Simulation summary

Formula, Space group, Case, Method, Computed minimum vertical band gap [eV], measured
Ti2SrBaO6, P4/mmm, -, GLLB-SC, 3.933, "Ti2SrBaO6 (alloy, Pm-3m): smallest direct gap = 3.96 eV (film, optical transmittance)"
GaY3N4, P3m1, 16 GPa, LDA (VWN), 0.905, -
NbAlBa2O6, P4/mmm, -, HSE06@PBE, 2.756, -
GaScYN3, Imm2, 15 GPa, PBE, 1.478, -
Zn2MgSe3, P3m1, -, GW (G0W0@PBE), 2.794, -
MoSeTe, -, isolated sheet, HSE06@PBE, 1.776, -
TiSiC2, P3m1, -, HSEsol, 1.805, -
Bi3BePS4, P-43m, -, revTPSS, 0.839, -